Computed values

At the r2SCAN+rVV10 level, Sn2As2Te5 [P-3m1] ((0001) plane strained biaxially by -2%) shows a mean atomic volume of 29.2 A^3/atom.
According to DFT-HSE06, the Ta-V compound Ta5V [Cmmm] ((010) plane strained biaxially by +2.25%) has a N(E) within ~0.2 eV of EF of 1.048 states/eV per atom, an elastic strain energy of 12.43 meV/atom and an average in-plane stress (tensile positive) of 5.210 GPa.
At the DFT (LDA) level, the Mg-Sc-Sn compound Mg2ScSn [P4/mmm] (at a pressure of 4 GPa) (remark: without LO-TO splitting) shows a highest optical phonon frequency at Γ of 303 cm⁻¹.
According to DFT-HSE06, the Ti-Ir-Rh-In compound TiIrRhIn [I-4m2] has a N(E) within ~0.2 eV of EF of 0.228 states/eV per atom and a Fermi-surface average of vF of 7.933 10⁵ m/s.
At the PBEsol+DMFT level, L12 FePd3 ((110) plane strained biaxially by +4.5%) shows a maximum PM-phase persistent d-shell moment of 3.043 μ_B and a maximum instantaneous local moment of a d shell of 3.134 μ_B.
At the DFT-PBEsol level, ordered Cd0.125Hg0.5Zn0.375Te [P3m1] (remark: without LO-TO splitting) shows a highest optical phonon frequency at Γ of 184 cm⁻¹.
According to DFT-HSE06, In2GaN3 (indium gallium nitride) [P3m1] has a mean atomic volume of 14.1 A^3/atom.
According to RS-DDH, MgZn2O3 (magnesium zinc oxide) [I-4m2] (biaxially strained by +2% in the (001) plane, cell otherwise fixed) has a theoretical smallest valence-to-conduction band gap at the same k-point of 3.608 eV. In experiments on MgZn2O3 (alloy, P63mc), the band gap is 3.99 eV (film, optical transmission).
According to GLLB-SC, ZnMoN2 [P63/mmc] has an effective mass of electrons of 0.53 mₑ.
At the HSE06+D3(BJ) level, TiO2 (titanium oxide) [R3m] (in the MoO2 lattice) shows a theoretical band gap of 2.27 eV. Measurements on TiO2 (TiO2(B)) find a band gap of 3.0 eV (n-type).
At the DFT-PBEsol level, Mg2CdZnTe4 [P-4m2] shows a static dielectric constant of 9.7.
At the DFT-PBEsol level, SrRu2BGe2 [P4/mmm] shows a resistivity ρ at 300 K of 38.6 μΩ-cm.
At the DFT-r2SCAN level, the Au-Ag-Cu compound Au3AgCu2 [P4/mmm] shows a minimum optical phonon frequency ω_min at the Γ point (imaginary modes negative) of 46.65 cm⁻¹.
According to PET-OMat-S (machine-learned potential), the Ir-Ag-Cu compound IrAgCu2 [P4/mmm] (at a pressure of 10 GPa) has a mean atomic volume of 13.2 A^3/atom.
At the DFT-HSE06 level, PbCd2SeTe2 [Cm] shows a theoretical band gap of 1.77 eV.
At the WC level, the Ba-Al-Zn compound BaAlZn2 [Fm-3m] (remark: doubtful) shows a N(E) within ~0.2 eV of EF of 0.360 states/eV per atom.